First-principles data

At the PET-OMat-S (machine-learned potential) level, In2Hf3 in No. 166 (remark: without LO-TO splitting) shows a highest-frequency Γ mode without LO–TO splitting of 164 cm^-1. According to r²SCAN, Zn3Pt2Sr in No. 191 has a formation enthalpy of -0.66 eV per atom. According to PBEsol+DMFT, Fe4Sr2GeP3 in No. 38 (+1.5% shear strain between [100] and [010]) has a largest lasting magnetic moment of any d shell in the paramagnetic regime of 0.248 Bohr magnetons, a largest instantaneous d-shell magnetic moment of 1.707 Bohr magnetons and a quasiparticle mass enhancement factor m*/mb of 1.366. According to r²SCAN+rVV10, Hf5PbSe8 in C2/m (+2% biaxial strain in the (100) plane) has a maximum distance from Se to its first-shell neighbors of 3.089 angstrom and an εzz (z normal to the (100) plane) of -1.597 %. At the Stillinger-Weber (force field) level, zinc telluride in No. 136 (+4.5% shear strain between [110] and [001]) shows an E_strain of 4.005 meV per atom and a τ_shear of 0.906 GPa. According to r²SCAN+SOC, Al2CaSb in No. 123 has an electronic DOS in a window of about ±0.2 eV centered on the Fermi energy of 0.425 states/eV per atom. According to HSE06, MoMn4Ti in No. 216 has an elastic constant C11 of 225.3 GPa, an elastic constant C12 of 313.9 GPa and an elastic constant C44 of 99.20 GPa. At the r²SCAN+D3(BJ) level, NbTaI6Br2 in No. 5 (+1.5% uniaxial strain along [010], other dimensions held) shows an E_strain of 1.669 meV per atom and a stress along the uniaxial loading direction (positive for tension) of 1.004 GPa. According to CHGNet 0.3.0 (machine-learned potential), Ag5Pd3Al in Imm2 (+2.4% biaxial strain in the (010) plane) has an E_strain of 6.987 meV per atom and a mean in-plane normal stress in the tension-positive convention of 2.709 GPa. According to SOGGA, Nb7Ge in I4/mmm has an electronic DOS in a window of about ±0.2 eV centered on the Fermi energy of 1.149 states/eV per atom. According to PET-MAD-S 1.6 (machine-learned potential), Nb6HfC2N5 in No. 44 has a formation enthalpy of -1.14 eV per atom. According to r²SCAN, anti-K2NiF4-type K4OBr2 (+3% uniaxial strain along [110]) has an E_strain of 1.792 meV per atom and a stress along the uniaxial loading direction (positive for tension) of 0.651 GPa. According to GGA-PBEsol, ferroelectric LiTaO3 in R3c (+3.38% shear strain between [0001] and [11-20]) (remark: doubtful) has a hole effective mass mh* harmonically averaged over directions of 1.923 m_0. According to PET-MAD-S 1.6 (machine-learned potential), Al5Ga3N4As4 in Cm has a formation enthalpy of -0.29 eV per atom. At the GGA-PBEsol level, tetragonal triuranium silicide shows a mean atomic volume of 18.4 Å³/atom. Experiment gives it a volume of 19.77 Å³/atom (diffraction). At the GGA-PBEsol level, In2AlBSb4 in Amm2 shows a formation enthalpy of 0.19 eV per atom. According to SevenNet-l3i5 (machine-learned potential), Ti5Mo4Fe in P4/mmm has an elastic constant C44 of 45.68 GPa, a Poisson's ratio from the Hill-averaged bulk and shear moduli of 0.390, a polycrystalline P-wave velocity of 6.048 km s⁻¹, a vt (polycrystal) of 2.566 km s⁻¹ and an elastic-constant Debye temperature TD of 348.0 K. At the LAK level, AlIrTiCa in No. 129 shows a mean atomic volume of 17.8 Å³/atom. According to GGA-PBEsol, Al6N3As2P in Cm has a formation enthalpy of -0.74 eV per atom. At the rev-vdW-DF2 level, stannic oxide in No. 164 (remark: without LO-TO splitting) shows a highest-frequency Γ mode without LO–TO splitting of 484 cm^-1. Experimentally, SnO2 (P42/mnm) has a highest zone-centre phonon of 781 cm⁻¹ (Raman). According to GGA-PBEsol, ZnBeTe2 in No. 115 has a lowest ω_opt(Γ) (< 0 if imaginary) of 72.79 cm^-1, a ⟨ε∞⟩ of 8.230 and an orientationally averaged refractive index in the long-wavelength limit of 2.869. According to GGA-PBEsol, Ac2OH4 in No. 166 has a mean atomic volume of 13.5 Å³/atom. According to LDA, FeGeAl in No. 107 has a mean atomic volume of 12.5 Å³/atom. According to HSE12s, CuYSe2 in No. 12 has a calculated minimum direct band gap of 2.237 eV and a hole effective mass mh* harmonically averaged over directions of 0.604 m_0. According to PET-OMat-S (machine-learned potential), FePt3Pd8 in P2/m (remark: without LO-TO splitting) has a highest-frequency Γ mode without LO–TO splitting of 209 cm^-1. According to GAM, In2CuCo3 in No. 156 (at 4.5 GPa) has a mean atomic volume of 14.9 Å³/atom. According to HSE06, In2Sc6ON in No. 123 has an electronic DOS in a window of about ±0.2 eV centered on the Fermi energy of 0.435 states/eV per atom. At the LDA level, CoPd2Mn in No. 139 shows an atomic orbital magnetic moment (most magnetic element) of 0.021 Bohr magnetons. According to GGA-PBEsol, Rh3W in No. 139 has a mean atomic volume of 13.9 Å³/atom. Experiment gives Rh3W (P63/mmc) a volume of 14.00 Å³/atom (diffraction). According to GGA-PBEsol, Al6CuNi2Pt3 in No. 65 (-0.75% biaxial strain in the (001) plane) has an electronic DOS in a window of about ±0.4 eV centered on the Fermi energy of 0.357 states/eV per atom, an E_strain of 0.420 meV per atom and a mean in-plane normal stress in the tension-positive convention of -0.446 GPa. At the WC level, Ni7Ge2Si2 in No. 156 shows an electronic DOS in a window of about ±0.4 eV centered on the Fermi energy of 0.528 states/eV per atom. At the GGA-PBEsol level, CuRu9Fe2 in No. 123 (+1.5% biaxial strain in the (001) plane, other dimensions held) shows an electronic DOS in a window of about ±0.4 eV centered on the Fermi energy of 1.212 states/eV per atom, a spin polarisation in the vicinity of the Fermi level of -3.31 %, a largest local spin magnetic moment μ_spin of 1.307 Bohr magnetons, an E_strain of 10.79 meV per atom and a mean in-plane normal stress in the tension-positive convention of 8.873 GPa.